HSE06+D3 gives MoSeS (P6₃mc) a calculated lowest direct bandgap of 2.19 eV, a calculated band gap including spin-orbit coupling of 1.16 eV, a mass per unit volume of 6.43 g/cc and a formation energy with respect to competing phases of 15 meV per atom. When MoSeS (P3m1) is measured, the optical gap is 1.68 eV (film, 1 layer, photoluminescence).
HSE06 hybrid DFT predicts that Gd(SH)S (P2₁/c) has a calculated lowest direct bandgap of 3.31 eV.
HSE06 hybrid DFT predicts that KMgBi (P4/nmm) has a calculated lowest direct bandgap of 1.00 eV and a calculated band gap including spin-orbit coupling of 0.39 eV. When it is measured, the band gap is 0.02 eV (single crystal, 5.2 K, scanning tunnelling spectroscopy).
HSE06 hybrid DFT predicts that KAc₅Se₈ (I4̄) has a calculated lowest direct bandgap of 2.81 eV and a calculated band gap including spin-orbit coupling of 2.60 eV.